GGA-PBEsol predicts that hexagonal Ga2Pt4VZr in P-6m2 (SL with (m, n) = (1, 1)) has a polycrystalline shear wave velocity of 1.980 km s⁻¹ and a Debye temperature Θ_D from the average sound velocity of 263.6 K.

LDA gives tetragonal AlGaTe2 in P4/mmm (SL with (m, n) = (3, 3)) (remark: doubtful: it includes the strain energy of another functional's geometry) a ΔH_f of -0.25 eV atom⁻¹.

HSE gives hexagonal scandium monotelluride (ScTe) in P63/mmc a ΔH_f of -1.31 eV atom⁻¹.

PET-MAD-S 1.6 (machine-learned potential) predicts that rhombohedral Ag3Pt2Ti3 in R-3m (SL with (m, n) = (1, 1)) has a bulk modulus of 143 GPa.

rVV10 predicts that monoclinic SSe3SnZr in Cm has a ΔH_f of -0.82 eV atom⁻¹.

GGA-PBEsol predicts that tetragonal CuMg2Ru in P4/mmm has an average DOS within approximately ±0.4 eV of the Fermi level of 0.481 states/eV per atom.

PBEsol+DMFT predicts that cubic BaNbO6RuSr in F-43m (SL with (m, n) = (1, 1)) has a largest local d moment surviving at long times in the paramagnet of 0.820 μ_B, a maximum instantaneous local moment of a d shell of 1.405 μ_B and a ratio of the quasiparticle effective mass to the band mass of 3.003.

r²SCAN gives Ca2Pd4SnGeSi2 in P4mm (1 + 1 superlattice) a ρ of 6.599 g/cc, a mean nearest-neighbour (NN) spacing of 2.609 Å, a lattice parameter a of 4.311 Å, a unit cell dimension c of 10.20 Å, a mean bond length at the Ge site for 5-fold coordination of 2.517 Å and a mean bond length at the Sn site for 5-fold coordination of 2.659 Å.

GGA-PBEsol predicts that orthorhombic BaCuO3Sr in Pmmm (SL with (m, n) = (1, 1)) has an average DOS within approximately ±0.4 eV of the Fermi level of 0.125 states/eV per atom and a spin polarization around the Fermi energy of 7.25 %.

HSE gives YScN2 in P4/mmm (1 + 1 superlattice) (remark: doubtful) a CBM effective mass of 0.24 m_0.

PET-OMat-S (machine-learned potential) predicts that HfTiCo2Pd2In2 in P4/nmm (2 + 2 superlattice) has a ΔH_f of -0.45 eV atom⁻¹.

In the lab, ZnS (8-layer polytype, P63mc) shows a volume of 19.71 Å³/atom (diffraction). r2SCAN+D3(BJ) predicts that rock-salt zinc sulfide in Fm-3m has an average volume per atom of 15.9 Å^3/atom.

r²SCAN predicts that orthorhombic AlAu2BaGa in Pmm2 (SL with (m, n) = (1, 1)) has an average volume per atom of 22.8 Å^3/atom.

vdW-DF3-opt1 predicts that HfGe in Pnma (remark: doubtful: it includes the strain energy of another functional's geometry) has a ΔH_f of -0.70 eV atom⁻¹.

r2SCAN+rVV10 predicts that hexagonal CdSnTe2 in P63mc (remark: doubtful: two programs disagree under rev-vdW-DF2) has a unit cell dimension c of 17.21 Å.

r²SCAN predicts that FrKAgAuTe2 in P3m1 (1 + 1 superlattice) has a bulk modulus of 28 GPa.